| compound | space group | method | remark | calculated band gap Eg [eV] | observed |
|---|---|---|---|---|---|
| Ba8Bi4H2O | I4/mmm | HSE | - | 1.07 | - |
| V3Mn2Ru | P4/mmm | OFR2 | - | 0.00 | - |
| AgCuCdSiSe4 | I-4 | HSE06+D3 | - | 1.54 | - |
| Fe5SiB2 | I4/mcm | r²SCAN | - | 0.00 | band gap = 0 eV (metallic, no gap) |
| Mg3Te2Se | Cc | HSE | - | 3.20 | - |
| SnW2O8 | P2/c | HSE | - | 4.35 | - |
| V5Se4 | C2/m | r²SCAN | - | 0.00 | - |
| chalcopyrite LiInTe2 | - | HSE | - | 2.26 | band gap = 1.46 eV (chalcopyrite) |
| ordered In0.5Ga1.5O3 | P-1 | HSE | - | 3.83 | In0.5Ga1.5O3 (alloy): band gap = 4.55 eV (PLD film) |
| AgIn5Te8 | P-42m | HSE | - | 1.10 | band gap = 1.11 eV (optical) |
| Sr7ZrN6 | Pbcn | r²SCAN | - | 1.48 | - |
| ZnAl2GeN4 | Pmn2_1 | r²SCANh | - | 4.37 | - |
| SrAl2Sb2O7 | R32 | HSE | - | 4.32 | - |
| SrZrP2 | R-3m | HSEsol | - | 0.00 | - |
| CsLaHgTe3 | Cmcm | HSE | - | 1.83 | - |
| RbInO2 | R-3m | r²SCAN | - | 2.77 | - |
| CuAlGeSe4 | I-4 | r²SCANh | - | 2.05 | CuAlGeSe4 (tetragonal): band gap = 2.25 eV |
| K2Cu3Ge5O14 | P-1 | r²SCAN+U+rVV10 | - | 2.31 | - |
| PrRh3B | Pm-3m | r²SCAN | 4f levels left out | 0.00 | - |
| Nd3GaO6 | Cmc2_1 | r²SCANh | 4f levels left out | 5.15 | - |
| BiAl2S4 | P4/nnc | DD-RSH-CAM with spin-orbit coupling | - | 2.88 | - |
| Na2SiO3 | Cmc2_1 | TASK | - | 6.98 | - |
| Li2S | Fm-3m | HSE06+D3 | - | 4.27 | - |
| Ga4GeSb2Se | I-42m | r²SCAN+rVV10 | - | 0.34 | - |
| Ag2BeSiTe4 | I-4 | DD-r²SCANH with spin-orbit coupling | - | 1.63 | - |
| Sc2SnTe4 | C2/m | HSE | - | 0.44 | - |
| epsilon-GaSe | - | G0W0 with spin-orbit coupling | - | 2.15 | band gap = 2.03 eV (300 K, quoted from Bube 1960) |
| AgGaTe2 | I-42d | HSE06+D3 | - | 1.39 | band gap = 1.31 eV (chalcopyrite, 300 K, direct) |
| ZnAlSbTe | Pmn2_1 | r²SCANh | - | 2.31 | - |
| Ca4Mg3H14 | P-62m | DD-r²SCANH | - | 5.27 | - |
| n = 3 Ruddlesden–Popper Sr4Ti3O10 | - | HSE | - | 3.36 | Sr4Ti3O10 (I4/mmm): band gap = 3.39 eV (film, 49.3 nm, in the basal plane, ellipsometry and reflectivity) |
| SrDy2O4 | Fd-3m | HSE | 4f levels left out | 5.11 | - |